Simulation summary

GW (G0W0 from PBEsol) run on alpha-lithium metaaluminate, -1.2% isotropic strain within the (0001) plane finished: theoretical direct band gap = 9.637 eV
PBE+rVV10L run on 1T-stannic sulfide, -2% uniaxial strain parallel to [11-20] finished: theoretical direct band gap = 1.812 eV [observed: unstrained SnS2 (CdI2 type, P-3m1): smallest direct gap = 2.88 eV (single crystal, forbidden direct transitions, optical absorption)]
PBE run on tetragonal BST 50/50 (BaSrTi2O6) in #123, at the lattice parameters of BaSrHf2O6 finished: theoretical direct band gap = 1.662 eV [observed: BaSrTi2O6 (alloy, Pm-3m): smallest direct gap = 3.96 eV (film, optical transmittance)]
PBE run on monoclinic Ge2SiN4 in #9, sheared by +3.6% between the [100] and [010] axes finished: theoretical direct band gap = 2.328 eV
r2SCAN run on monoclinic Pb2SnTiO6 in #14 finished: theoretical direct band gap = 1.835 eV
PBE run on trigonal ordered ZnSe0.5Te0.5 in #156, P = 6 GPa finished: theoretical direct band gap = 0.731 eV [observed: ZnSe0.5Te0.5 (alloy, F-43m) at ambient pressure: band gap = 2.12 eV]
B3LYP run on tetragonal ordered Hf0.5Zr0.5O2 in #115, -1% uniaxial strain parallel to [001] finished: theoretical direct band gap = 6.255 eV
PBE0 run on sulvanite-type copper tantalum selenide, +0.8% uniaxial strain parallel to [111] finished: theoretical direct band gap = 3.753 eV
HSE06@PBE run on monoclinic iodine(V) oxide (I2O5) in #14, (010) biaxial strain, ε∥ = +3%, ε⊥ = 0 finished: theoretical direct band gap = 4.109 eV
PBE+D4 run on rhombohedral strontium nitride hydride (Sr2NH) in #166 finished: theoretical direct band gap = 1.795 eV
HSE06+D3(BJ) run on trigonal ordered Cs0.5Li1.5O in #164 finished: theoretical direct band gap = 3.379 eV
GW (G0W0 from PBE) run on ScAlN2 in P3m1 finished: theoretical direct band gap = 4.529 eV
PBE run on B3 aluminium arsenide finished: theoretical direct band gap = 1.965 eV [observed: smallest direct gap = 3.1 eV]
PBE run on rhombohedral GaAlO3 in #161, (10-10) biaxial strain, ε∥ = +1.5%, ε⊥ = 0 finished: theoretical direct band gap = 3.676 eV [observed: GaAlO3 (alloy, R-3c): band gap = 6.45 eV (film, XPS energy-loss onset)]
PBEsol run on Li8HfO6 in R-3, +1.5% biaxial strain in the (0001) plane finished: theoretical direct band gap = 5.478 eV
HSE03 run on monoclinic Si3CO8 in #5 finished: theoretical direct band gap = 7.578 eV